SOGGA predicts that a film with its surfaces parallel to the (001) planes of CaLiAs (about 8 Å thick, with Sr for the outermost Ca) has an electron affinity of 1.68 eV.
HSE06+D3 predicts that PtTiHfS6 (P3m1, No. 156) has a computed widest gap near the Fermi level of 1.055 eV and a computed gap between filled and empty levels of 1.055 eV.
SevenNet-l3i5 (machine-learned potential) gives the In2ZnRh2 (100) surface (P4/mbm, No. 127) (9.8 Å film) a surface energy of 1.40 J/m2.
r²SCAN+SOC predicts that the PdRh (11-20) surface (P3m1, No. 156) (5.4 Å film) (remark: doubtful: it includes the strain energy of another functional's geometry) has a surface energy of 2.17 J/m2.
HSE gives OsK2RbO4 (I-4m2, No. 119) (remark: doubtful: the run may have ended in a false, metastable or unconverged electronic or spin state) a computed band gap of 0.00 eV.
HSE predicts that the AuSr2 (001) surface (Pnnm, No. 58) (4.5 Å film) has a density of states within about 0.2 eV of the Fermi level of 0.729 states/eV per atom.
SCAN+rVV10 predicts that a neutral vacant germanium site in NiHfGe (F-43m, No. 216) (24-atom cell) has a computed gap between filled and empty levels of 0.000 eV.
MACE-MPA-0 (machine-learned potential) predicts that Zn5AuNi6 (P2/m, No. 10) has a lowest optical phonon at the zone centre (negative if imaginary) of 58.14 cm⁻¹.
HSE gives a (10-10) film of CaZnPb (about 12 Å thick, with Hg for the outermost Zn) a work function of 4.27 eV.
MEAM (force field) predicts that VPd2 (Immm) has a volume of 14.4 Å³/atom. In experiments on it, the volume is 14.18 Å³/atom (diffraction).
optB86b-vdW predicts that a silver atom occupying a ruthenium lattice site in CuNiRu (P3m1, No. 156) (1 in 9) (remark: doubtful: it includes the strain energy of another functional's geometry) has a substitution energy of 0.55 eV.
HSE12 predicts that a scandium atom occupying an yttrium lattice site in In9Y2La (P4/mmm, No. 123) (1 in 4) has a density of states within about 0.4 eV of the Fermi level of 0.352 states/eV per atom.
rSCAN predicts that a neutral interstitial hydrogen atom in Sn3Ge3Si (Cm, No. 8) (42-atom cell, from the pure elements) (remark: doubtful: it includes the strain energy of another functional's geometry) has a defect formation energy of 0.84 eV.
TM predicts that the (010) surface of Ba2PdGa2 (C2/m) (8.6 Å film) has a computed band gap of 0.00 eV.
r²SCAN+SOC predicts that the PdIrHfSc (110) surface (F-43m, No. 216) (11.5 Å film) has a computed band gap of 0.00 eV.
rVV10 gives ReMo3TaS10 (Cm, No. 8) an energy of formation of -0.94 eV/atom.